Computed values

Ba1 Ge3 Pd1 (I4mm) | r2SCAN meta-GGA | density: 7.033 g/cm³ | mean distance to the nearest neighbour: 2.728 Å | lattice constant a: 4.581 Å | lattice constant c: 10.39 Å | mean distance from the Pd site to its 5 nearest neighbours: 2.553 Å; vs experimental value: a = 4.551 Å (single crystal, single-crystal X-ray diffraction)
In1 O1 Y3 (Pm$\bar{3}$m) | r2SCAN meta-GGA | density: 6.077 g/cm³ | mean distance to the nearest neighbour: 2.583 Å | lattice constant a: 4.771 Å | mean distance from the In site to its 12 nearest neighbours: 3.374 Å
I1 La1 O4 P2 (P4/mmm) | r2SCAN meta-GGA | density: 5.134 g/cm³ | mean distance to the nearest neighbour: 2.215 Å | lattice constant a: 3.639 Å | lattice constant c: 9.567 Å | mean distance from the P site to its 4 nearest neighbours: 1.955 Å
Al2 Si1 Ti1 (I4/mmm) | DFT (PBEsol) | density: 3.663 g/cm³ | mean distance to the nearest neighbour: 2.624 Å | lattice constant a: 3.711 Å | lattice constant c: 8.551 Å | mean distance from the Ti site to its 12 nearest neighbours: 2.762 Å
Sb3 Sn1 (R$\bar{3}$m) | DFT (PBEsol) | density: 6.924 g/cm³ | mean distance to the nearest neighbour: 2.936 Å | lattice constant a: 8.592 Å | lattice constant c: 10.89 Å | mean distance from the Sb site to its 2 nearest neighbours: 2.911 Å
Ag1 Bi4 La1 S8 (R3m) | r2SCAN meta-GGA | density: 5.470 g/cm³ | mean distance to the nearest neighbour: 2.661 Å | lattice constant a: 8.146 Å | lattice constant c: 21.23 Å | mean distance from the Bi site to its first shell of neighbours: 2.808 Å
nickel monoaluminide (Pmmn) | DFT (PBEsol) | density: 5.833 g/cm³ | mean distance to the nearest neighbour: 2.441 Å | lattice constant a: 2.701 Å | lattice constant b: 3.586 Å | lattice constant c: 5.037 Å | mean distance from the Al site to its 6 nearest neighbours: 2.467 Å; vs experimental value: NiAl (Pm-3m): density = 5.9 g/cm³ (298 K)
Mn3 Rh1 (Pm$\bar{3}$m), +0.75% biaxial strain in the (001) plane | DFT (PBEsol) (remark: doubtful) | density: 9.561 g/cm³ | mean distance to the nearest neighbour: 2.530 Å | shortest distance from Mn to its first shell of neighbours: 2.530 Å | longest distance from Mn to its first shell of neighbours: 2.549 Å | strain normal to the (001) plane: 2.217 %
Co3 Fe1 Mn4 (Im$\bar{3}$m) | r2SCAN meta-GGA (remark: doubtful) | density: 7.983 g/cm³ | mean distance to the nearest neighbour: 2.481 Å | lattice constant a: 5.731 Å | mean distance from the Fe site to its 8 nearest neighbours: 2.481 Å
WMo2STe5 (Cm) | r²SCAN+rVV10 | density: 7.782 g/cm³ | mean distance to the nearest neighbour: 2.615 Å | lattice constant a: 18.05 Å | lattice constant b: 3.476 Å | lattice constant c: 7.379 Å | β of the conventional cell: 105.3 °
cadmium aluminate (P$\bar{4}$2m) | r2SCAN meta-GGA | density: 4.179 g/cm³ | mean distance to the nearest neighbour: 1.833 Å | lattice constant a: 4.223 Å | lattice constant c: 5.132 Å | mean distance from the Al site to its 4 nearest neighbours: 1.773 Å
Cl2 I4 K2 Zr1 (C2/m) | r2SCAN meta-GGA | density: 3.638 g/cm³ | mean distance to the nearest neighbour: 2.818 Å | lattice constant a: 13.01 Å | lattice constant b: 8.208 Å | lattice constant c: 8.138 Å | β of the conventional cell: 128.2 °